DFT results

[hybrid DFT (HSE06)] Mn3HgSeTe3 [P3m1], in the unit cell of HgZn3SeTe3: largest on-site spin moment = 4.614 μB
[DFT (r2SCAN)] Zn2Cd2SeTe3 [C2]: hole effective mass (harmonic mean over directions) = 0.235 m₀
[rVV10] LiO2Cl [Cmcm] (remark: without LO-TO splitting): highest phonon wavenumber at q = 0 (without LO–TO splitting) = 772 1/cm
[r2SCAN+SOC] HgZnTe2 [P3m1], biaxial ε∥ = -1.5%, (11-20) plane: volume per atom = 31.3 A^3/atom
[DFT (r2SCAN)] SnCaN2 [P4/nmm]: E_f = -0.40 eV per atom
[DFT-PBEsol] AlMg2Y3 [P4/mmm]: stiffness matrix element C33 = 65.11 GPa, stiffness matrix element C44 = 55.34 GPa, orientationally averaged unscreened plasma frequency = 2.770 eV, bare in-plane plasma frequency ωp,ab = 2.804 eV, intraband plasma energy for polarisation parallel to the c axis = 2.701 eV, ρ0λ averaged over transport directions = 17.11 10⁻¹⁶ Ω m²
[DFT (r2SCAN)] TaCrF6 [Fm-3m]: D_calc = 4.057 g cm⁻³, average nearest-neighbour interatomic distance = 1.974 Å, a = 8.282 Å, mean Cr-site bond distance (CN = 6) = 2.199 Å
[revTPSS] fct PtCo: DOS near EF (about ±0.2 eV) = 0.925 states/eV per atom, mean Fermi velocity ⟨vF⟩ = 4.263 10⁵ m/s, spin polarisation near the Fermi level = -58.55 %, largest on-site spin moment = 1.915 μB [experimental value: ordered moment 1.7 μB (for Co, on a powder)]